First-principles data

Calculations on tetragonal ordered GaP₀.₂₅As₀.₇₅ in I-42m, #121 (-4.5% biaxial strain in (001), no Poisson relaxation) with PBE yield a computed minimum direct energy gap of 1.089 eV. In the lab, GaP0.25As0.75 (alloy, F-43m) shows a band gap of 1.72 eV (film, photoluminescence).

With AM05, we obtain for rhombohedral ordered HgSe₀.₂₅Te₀.₇₅ in R3m, #160 (uniaxially strained by -0.5% along [0001]) an energy difference ΔE with respect to the unstrained lattice of 0.164 meV per atom and a uniaxial stress (tension positive) of -0.278 GPa.

Calculations on orthorhombic Eu1 In1 Pd1 in Pnma, #62 with PBE+U yield a lattice constant a of 7.557 Å, a lattice parameter b of 4.598 Å and a lattice parameter c of 8.611 Å. Experimentally, Eu1 In1 Pd1 (Pnma) has a = 7.474, b = 4.464, c = 8.529 Å (diffraction, on the paper's own axes).

Calculations on ScGaO3 in Pm-3m with PBEsol yield a formation energy from the elements of -2.16 eV atom⁻¹.

Calculations on trigonal ordered Sn₀.₅Ge₀.₅O₂ in P-3m1, #164 with rVV10 yield a computed minimum direct energy gap of 1.480 eV.

With PBE+D3, we obtain for beta-SiC an incompressibility of 218 GPa. As measured, it has a bulk modulus of 224 GPa (β (cubic)).

Calculations on tetragonal Ga2 Te5 in I4/m, #87 with PBEsol yield a lattice constant a of 7.871 Å, a lattice parameter c of 6.811 Å, a density ρ of 6.119 g/cm^3 and a mean nearest-neighbour (NN) spacing of 2.703 Å. Measurements on it find a = 7.913, c = 6.848 Å (tetragonal) and a density of 5.85 g/cm³ (tetragonal, single crystal, directly measured density).

With r²SCAN, we obtain for monoclinic Hf2 N2 O1 in C2/c, #15 (biaxially strained by -3% in the (001) plane) a mean atomic volume of 12.0 Å³ per atom.

Calculations on Ca2TiRuO6 in I4/m with HSE06 yield a magnetic moment of 0.20 μB/atom.

With PET-MAD-S 1.6 (machine-learned potential), we obtain for rhombohedral ordered In₀.₄Ga₀.₂Al₀.₄N in R3m, #160 a G_VRH of 83.68 GPa, a Young's modulus (Voigt–Reuss–Hill average) of 216.0 GPa, a stiffness matrix element C11 of 302.5 GPa, a stiffness matrix element C12 of 108.3 GPa, a stiffness matrix element C13 of 89.08 GPa and a stiffness matrix element C33 of 374.8 GPa.

Calculations on PdNiSi2 in Pmc21 with PET-OMat-S (machine-learned potential) yield a formation energy from the elements of -0.49 eV atom⁻¹.

Calculations on orthorhombic Ba1 In1 Si2 Ta1 in Cmmm, #65 with PBE yield a density ρ of 6.904 g/cm^3, a mean nearest-neighbour (NN) spacing of 2.762 Å, a lattice constant a of 11.16 Å, a lattice parameter b of 11.34 Å, a lattice parameter c of 3.720 Å and an average distance from the Ta site to its 6 nearest neighbors of 2.685 Å.

With PET-OMat-S (machine-learned potential), we obtain for tetragonal ordered Hf₀.₅Zr₀.₅N in P4/mmm, #123 a G_VRH of 131.4 GPa, a Young's modulus (Voigt–Reuss–Hill average) of 334.8 GPa, a stiffness matrix element C11 of 412.1 GPa, a stiffness matrix element C12 of 209.2 GPa, a stiffness matrix element C13 of 118.9 GPa and a stiffness matrix element C33 of 504.1 GPa.

Calculations on hexagonal Cu1 O1 in P6₃mc, #186 (pressurized to 2.5 GPa) with LDA yield a near-Fermi-level density of states (DOS, window half-width ≈ 0.2 eV) of 1.056 states/eV per atom and a ⟨v_F⟩ of 2.387 10⁵ m/s.

Calculations on Sr2RuSnO6 in P4/mmm with MACE-MPA-0 (machine-learned potential) yield a stiffness matrix element C44 of 63.30 GPa, a Poisson's ratio from the Hill-averaged bulk and shear moduli of 0.300, a polycrystalline longitudinal sound velocity of 6.305 km/s, a v_t (polycrystal) of 3.372 km/s and a Debye temperature from elastic constants of 473.1 K.

With optB88-vdW, we obtain for hexagonal ordered WSe₀.₅Te₁.₅ in P-6m2, #187 (P3m1 atomic arrangement with 15% mixed pairs) a hole effective mass m_h* harmonically averaged over directions of 0.587 m0.

Calculations on tetragonal Ge1 Pd1 Ta1 in P4/nmm, #129 (lattice parameters set to VPdGe values) with r²SCAN yield a mean nearest-neighbour (NN) spacing of 2.487 Å and an average distance from the Ta site to its 12 nearest neighbors of 2.721 Å.

With r²SCAN, we obtain for CaMnCo4O8 in F-43m a largest atomic spin magnetic moment of 4.370 μ_B.

With PBE, we obtain for a 2D sheet of Te2 W1 (+0.75% in-plane biaxial strain) an electron effective mass m* of 0.30 m0.

Calculations on trigonal ordered Hf₀.₅Ti₀.₅S₂ in P-3m1, #164 (biaxially strained by +1% in the (0001) plane) with rev-vdW-DF2 yield a mean atomic volume of 20.8 Å³ per atom.

With GFN1-xTB (tight binding), we obtain for alpha-Si3N4 in P31c (+1% biaxial strain in the (0001) plane) an energy difference ΔE with respect to the unstrained lattice of 2.478 meV per atom and a ⟨σ_∥⟩ (tension positive) of 3.483 GPa.

With GFN1-xTB (tight binding), we obtain for monoclinic ordered Hf₀.₂₅Ti₀.₇₅O₂ in Pm, #6 (biaxially strained by -2% in the (001) plane) (remark: doubtful: it relaxed to a cell whose proportions differ from the given one's by over 8%) an electron effective mass m* of 3.01 m0.

With PET-OMAD-S (machine-learned potential), we obtain for defect chalcopyrite ZnGa₂S₄ (uniaxially strained by -0.5% along [100]) a mean atomic volume of 20.4 Å³ per atom.

Calculations on trigonal Mo1 N1 Ti1 in P3m1, #156 with PBEsol yield a density ρ of 7.302 g/cm^3, a mean nearest-neighbour (NN) spacing of 2.066 Å, a lattice constant a of 2.994 Å, a lattice parameter c of 4.625 Å and an average distance from the Ti site to its 3 nearest neighbors of 2.051 Å.